DFT results

Mn4B (I4/mcm); DFT (r2SCAN); calculated Eg: 0.00 eV
Rb3NaMgTeO6 (C2); hybrid DFT (HSE06); calculated Eg: 4.29 eV
MnCr4VS8 (P2/m); DFT (r2SCAN); calculated Eg: 0.84 eV
NaLa3SnS7 (P63); r²SCANh; calculated Eg: 3.14 eV
ReBe22 (Fd-3m); DFT (r2SCAN); calculated Eg: 0.00 eV [measured: band gap = 0 eV (a metal, no gap)]
CaCN2 (Cmc2_1); hybrid DFT (HSE06); calculated Eg: 2.79 eV
SrScCl5 (P2_1/c); DFT (r2SCAN); calculated Eg: 4.16 eV
K2Cd2O3 (P2_1/c); hybrid DFT (HSE06); calculated Eg: 1.93 eV
CsSnSb (Imm2); hybrid DFT (HSE06); calculated Eg: 1.20 eV
Si2ON2 (P4_2/m); hybrid DFT (HSE06); calculated Eg: 6.30 eV
CrZrF6 (I4/mmm); hybrid DFT (HSE06); calculated Eg: 3.68 eV
CaMg2AlN3 (P6_3/mmc); hybrid DFT (HSE06); calculated Eg: 2.34 eV [measured: band gap = 3.54 eV (hexagonal layered, split Al site, powder, 300 K, diffuse reflection spectroscopy)]